Simulation summary

Within AM05, EuVO4 (I41/amd) is found to have a cell volume per atom of 14 Å³ per atom.
When RhHo (Pm-3m) is measured, the volume is 19.26 Å³/atom (diffraction). Within vdW-DF2, RhHo (Pm-3m) is found to have a cell volume per atom of 21 Å³ per atom.
In the lab, AgI (F-43m) shows a static permittivity of 7 (zinc blende). AgI (F-43m) was studied in HSEsol, where its static k value equals 6.
When PbSrO3 (Pnma) is measured, the formation enthalpy is -949.4 kJ/mol (powder, 298.15 K, isoperibol solution calorimetry in 6M HCl). orthorhombic PbSrO3 was studied in r2SCAN+rVV10, corrected for spin-orbit coupling, where its formation energy per atom equals -2.0 eV per atom.
Within PBE+D3, Au2Zr (I4/mmm) is found to have a cell volume per atom of 18 Å³ per atom.
Within BEEF-vdW, Mo5Ge3 (P63/mcm) is found to have a formation energy per atom of 0.0 eV per atom.
Experiment gives ZnCu2GeS4 (I-4) a band gap of 2.25 eV (single crystal, spectroscopic ellipsometry at room temperature). Within CAM-B3LYP, kesterite ZnCu2GeS4 (I-4) (at the r²SCAN equilibrium geometry) is found to have a calculated Eg^dir of 4.62 eV.
Within r2SCAN+D3, marcasite FeTe2 is found to have a Fe spin moment of 0.00 Bohr magnetons.
When ScN (Fm-3m) is measured, the band gap is 0.9 eV. rock salt ScN was studied in PBEsol, where its calculated Eg equals 0.0 eV.
AlNb4C3 MAX phase was studied in AM05, where its elastic constant C33 equals 365 GPa, its elastic constant C44 equals 173 GPa and its elastic constant C66 equals 161 GPa.
Within PBEsol, delta-TiH2 (Fm-3m) is found to have a net magnetic moment μ of 0.0 μ_B/atom.
When Ni5Zr (F-43m) is measured, the formation enthalpy is -209.9 kJ/mol (powder, calorimetry). C15b Ni5Zr was studied in revTPSS, where its formation energy per atom equals -0.3 eV per atom.